DFT results

crystal	space group	case	theory	result	experiment
SiNF	Pmn21	-	HSE06 hybrid DFT	theoretical smallest valence-to-conduction band separation at the same k-point 6.86 eV	-
Zr2Ir	I4/mcm	(112) surface	r2SCAN meta-GGA	γ_surf 2.02 J/m²	-
Ti6In2O	C2/m	(401) surface	r2SCAN meta-GGA	γ_surf 1.63 J/m²	-
Zr3S4	Cmmm	-	derived from the RPA on formation and cohesion (on r2SCAN's orbitals)	gravimetric heat of formation (RPA, exothermic positive) 2.955 kJ/g	-
BaMgCrF7	P21/c	(100) surface	r2SCAN+U	γ_surf 0.58 J/m²	-
Co2TaB	Pnma	double counting: fixed, bands: pbesol, kelvin: 600	PBEsol+DMFT at 600 K with a fixed double counting, paramagnetic	DMFT spectral gap in the paramagnetic state 0.0 eV; DFT+DMFT mass enhancement factor 1.24; Sommerfeld coefficient γ per formula unit from DMFT 4.9 mJ/(mol K²); largest screened local moment along one axis from paramagnetic DMFT 0.11 μB; largest equal-time local moment along one axis in DMFT 1.44 μB	-
Ru3Si	P4/mmm	(102) surface	r2SCAN meta-GGA	work function 5.12 eV	-
arsenopyrite-type RuSbS	-	-	r2SCAN+rVV10	incompressibility 148 GPa	-
Cs2Te2	Pbam	-	HSE06 hybrid DFT	theoretical Eg 1.83 eV	-
Cd2Si2AsP3	C2	-	G0W0 with spin-orbit coupling	theoretical Eg 2.02 eV	-
Ga6Cr2Zr3	Pmmn	-	PBEsol+DMFT at 600 K with a fixed double counting, paramagnetic	DMFT spectral gap in the paramagnetic state 0.0 eV; instantaneous local moment from dynamical mean-field theory 3.612 μB; long-time μ_loc (DMFT) 3.29 μB	-
Ag5Hg4P8Cl5	C2/m	-	HSE06 hybrid DFT	theoretical smallest valence-to-conduction band separation at the same k-point 2.25 eV; theoretical E_gap with SO coupling 1.96 eV	-
fluorite-type SrCl2 (3 3 1) surface	-	-	r2SCAN+rVV10	γ_surf 0.38 J/m²	-
white P	P-1	-	r2SCAN+rVV10	incompressibility 10 GPa	P (black, Cmce): bulk modulus 30.4 GPa (298 K, isothermal)
MgLi6I8	Fm-3m	-	diffusion Monte Carlo on cohesion (with LDA's fixed nodes, against r2SCAN)	DMC correction to the cohesive energy 0.09 eV/atom	-
Ba2Se3	C2/m	-	r2SCAN+rVV10	incompressibility 38 GPa	-
NbYBa2O6	Fm-3m	-	r2SCAN meta-GGA	theoretical Eg 3.53 eV	band gap 3.8 eV (powder, diffuse reflectance)
SnAlAgSe4	I-4	-	G₀W₀@r2SCAN	theoretical difference between the direct and fundamental G0W0 band gaps without excitonic effects 0.00 eV	-
Sc2Ba3O6 (0 0 1) surface	I4/mmm	-	r2SCAN meta-GGA	VBM depth below vacuum 4.01 eV	-
Ti4ZrN	C2/c	-	r2SCAN meta-GGA	E_form -0.68 eV/atom	-
Hg4SiS6	Cc	-	r2SCAN meta-GGA	E_form -0.37 eV/atom	-
BaTiP2O8	P-3m1	-	r2SCAN meta-GGA	mass per unit volume 3.68 g/cm^3; cohesive energy per atom 5.97 eV/atom	-
ScPS4	P-1	-	r2SCAN+rVV10	incompressibility 24 GPa	-
B33 NiHf	-	-	r2SCAN meta-GGA	cell volume per atom 16.0 A^3/atom	-
FeCuO3	R-3	-	G₀W₀@HSE06	smallest same-spin direct gap from G0W0 on top of HSE06 1.96 eV; exchange splitting of the conduction band minimum from G0W0 on top of HSE06 1.35 eV; HSE06+G0W0 band gap 1.92 eV; VBM exchange splitting ΔEex (G₀W₀/HSE06) 0.59 eV	-
Sr2Cu2CoO2S2	I4/mmm	-	r2SCAN meta-GGA	theoretical Eg 1.36 eV	-
Mn3Li2O7	P-1	-	r2SCAN meta-GGA	magnetic moment 0.00 Bohr magnetons per atom	-
tau-boride Co21Hf2B6	-	-	r2SCAN meta-GGA	magnetic moment 0.95 Bohr magnetons per atom	-
GdKS2	R-3m	-	r2SCAN meta-GGA	E_form -2.15 eV/atom	-
Zr5Sn3Si	P63/mcm	-	r2SCAN meta-GGA	magnetic moment 0.00 Bohr magnetons per atom	-
BeZn3Te4	P-43m	-	r2SCAN meta-GGA	magnetic moment 0.00 Bohr magnetons per atom	-
TlSeS (1 0 0) surface	C2	-	r2SCAN+rVV10	γ_surf 0.23 J/m²	-